Calculated properties

* BiSn3Ni3 (Cm, #8): GGA-PBE avg. NN distance at the Bi site (6 neighbors) 2.829 Å
* Al6PAs3Sb2 (Cm, #8), at 4 GPa: GGA-PBE (remark: doubtful) hole eff. mass (directional harmonic avg.) 0.352 mₑ
* cubic strontium titanate (Pm-3m, #221), optimization started from an orthorhombic Pmmm cell: rigid-ion Morse (force field) mean atomic volume 12.1 A^3/atom; vs lab value: volume = 11.91 Å³/atom (diffraction)
* NbSiC2 (P3m1): PET-OMAD-S (machine-learned potential) formation enthalpy 0.02 eV atom⁻¹
* Zn2SSe (P3m1, #156), under biaxial strain of +2% in the (11-20) plane: PET-OMat-S (machine-learned potential) E_strain 6.191 meV/atom, average in-plane stress (tensile positive) 2.254 GPa
* BST50 (Pmm2, #25), [001] axis strained uniaxially by +1.6%: LDA theoretical band gap Eg 1.98 eV; vs lab value: BaSrTi2O6 (alloy, Pm-3m): band gap = 3.46 eV (film, optical absorption edge)
* InLuLa2O6 (R3, #146): GGA-PBE hole eff. mass (directional harmonic avg.) 1.850 mₑ
* WTiSe2Te2 (P-6m2): r2SCAN+D3(BJ) density of electronic states g(E) within roughly 0.2 eV on either side of the Fermi level 0.285 states/eV per atom
* ZrNiO3 (R3c, #161): GGA-PBEsol (remark: doubtful) conduction-band effective mass 4.14 mₑ
* Ti2ZrVN4 (C2/m, #12): GGA-PBEsol net magnetic moment μ 0.07 μB/atom
* strontium hafnate (Imma, #74), +1% strain along the [100] axis, no transverse cell relaxation: GGA-PBEsol lowest zone-centre optic mode frequency (negative when imaginary) 65.06 cm⁻¹, mean clamped-ion dielectric constant 4.433, n∞ (orientational average) 2.105
* TaHf6Si7 (C2/m, #12): GGA-PBE mean atomic volume 18.9 A^3/atom
* Ga3Al3AsP5 (P1), at 2 GPa: GW (G₀W₀@PBE) theoretical smallest direct gap 2.178 eV
* InGaSe2, sheet, +4% biaxial strain in its plane: GGA-PBEsol EA 4.85 eV
* HfSSe (P3m1, #156): PBE+D3(BJ) lowest zone-centre optic mode frequency (negative when imaginary) 109.0 cm⁻¹
* L10 CuNi: EAM (force field) mean atomic volume 11.6 A^3/atom